Computed values

Crystal & Symmetry & Method & Result & experiment \\
\hline
hexagonal Sn$_3$RhRu$_2$Mg$_3$ & P$\bar{6}$2m & r2SCAN meta-GGA & magnesium electric field gradient (V$_{zz}$) -1.29 ×10²¹ V/m²; magnesium electric field gradient (EFG) asymmetry parameter 0.48; Mg NQCC (absolute value) 6.22 MHz; highest nuclear quadrupole resonance frequency of magnesium 1.79 MHz; ruthenium electric field gradient (V$_{zz}$) 5.29 ×10²¹ V/m²; ruthenium electric field gradient (EFG) asymmetry parameter 0.00 & - \\
C17H14O6S & P-1 & r2SCAN+rVV10 & average Bader volume of C 10.0 Å3; average Bader volume of H 6.2 Å3; average Bader volume of O 16.3 Å3; average Bader volume of S 5.7 Å3 & - \\
monoclinic GaAgBa$_2$ & P2$_1$/m & r2SCAN meta-GGA & electronic density of states at the Fermi level N(E$_F$) 0.35 per eV per atom & - \\
monoclinic ordered Ba$_{1.5}$Ca$_{0.5}$Ag & C2/m & r2SCAN meta-GGA & site-projected magnetic moment of Ca 0.03 μ_B & - \\
orthorhombic MgBaGeS$_4$ & Fdd2 & r2SCAN+rVV10 shifted to the HSE06 gap & refractive index n (λ → ∞) 2.12; electronic dielectric constant 4.50; index of refraction at 589 nm 2.19; long-wavelength Δn 0.053; 589 nm birefringence 0.063; constringence 22 & - \\
α-Fe$_2$O$_5$P & - & HSE06 hybrid DFT & max abs(m) in Fe atomic spheres 3.93 μ_B & ordered moment = 4.22 μB (for Fe, the larger of two iron sites, at 12.1 K) \\
rhombohedral V$_3$CrMg$_2$S$_8$ & R$\bar{3}$m & r2SCAN meta-GGA & electron effective mass m$_n$* (density of states) 3.6 mₑ; effective density of states in the conduction band at 300 K 1.7e+20 cm⁻³; CB1–CB2 separation within the CBM spin channel 0.00 eV; opposite-spin CB edge relative to the overall CB minimum 0.60 eV; effective hole mass 3.1 mₑ; density of states effective mass of holes 5.2 mₑ & - \\
BiCuZrS4 & Imma & r2SCAN meta-GGA & B/G ratio 2.17; speed of longitudinal sound waves 4.67 km/s; transverse elastic wave velocity v$_t$ 2.49 km/s; Debye velocity 2.78 km/s; Debye temperature 294 K; amorphous limit of the lattice thermal conductivity 0.68 W/(m·K) & - \\